DFT results

According to DFT (r2SCAN), ordered CdGe$_{0.5}$Si$_{0.5}$As$_{2}$ (I$\bar{4}$, #82) has an electronic permittivity by r2SCAN of 12.63.

At the DFT (r2SCAN) level, the (100) face of FeTe$_{2}$ (Pa$\bar{3}$, #205) shows a surface energy of 0.31 J/m2.

At the r2SCAN+U level, VSiO$_{3}$ (R$\bar{3}$, #148) shows a largest atomic moment of 2.13 μB, a magnetisation of 0.00 T and a lead of parallel spins over the best other order of -340 meV per magnetic atom.

At the r2SCANh level, ordered Hg$_{0.75}$Cd$_{0.25}$Zr$_{0.125}$Ti$_{0.875}$O$_{3}$ (R3, #146) shows a calculated band gap with spin-orbit coupling of 3.15 eV, a density of 8.00 g/cm³ and an energy above competing phases of 84 meV/atom.

According to DFT-PBEsol, ZrTiInC (P63mc) has a shear modulus of 94 GPa and a Young's modulus of 228 GPa.

At the r2SCAN+rVV10 level, Ga$_{4}$Ge$_{2}$As$_{4}$H$_{5}$BrCl$_{4}$ (P3m1, #156) shows a formation energy of -0.49 eV/atom.

According to hybrid DFT (HSE06), KVO$_{3}$ (Pma2, #28) has a calculated band gap of 4.71 eV. In experiments on KVO3 (Pbcm), the band gap is 3.1 eV (powder, 295 K, diffuse reflectance).

According to DFT (r2SCAN), MgBe$_{2}$S$_{3}$ (Cmc2$_{1}$, #36) (temperature: 300) has a lattice thermal conductivity along c at 300 K by the Boltzmann equation in r2SCAN of 26.42 W/(m K).

At the r2SCAN+rVV10 level, Zr$_{2}$S$_{3}$ (R$\bar{3}$, #148) shows a plasma frequency along a of 3.51 eV, a plasma frequency along b of 3.51 eV, a plasma frequency along c of 1.53 eV and a highest plasma frequency of any direction of 3.51 eV.

According to hybrid DFT (HSE06), Cu$_{2}$Ti$_{3}$Nb$_{2}$O$_{12}$ (C2, #5) has an electronic permittivity of 4.51, a lowest optical vibration at Γ of 14 cm⁻¹ and a highest vibration at Γ, with the longitudinal shift of 1008 cm⁻¹.

At the Meep, on r2SCAN with the gap of HSE06 level, Pd$_{12}$O$_{6}$BrCl$_{11}$ (P2$_{1}$, #4) shows a wire-grid extinction ratio at 193 nm of 44.4 dB.

At the r2SCAN+DMFT at 600 K with a fixed double counting, paramagnetic, from the conductivity under 0.5 eV level, Co$_{2}$Al$_{3}$ (I4/mmm, #139) shows a plasma energy of the conductivity under 0.5 eV by DMFT of 3.77 eV.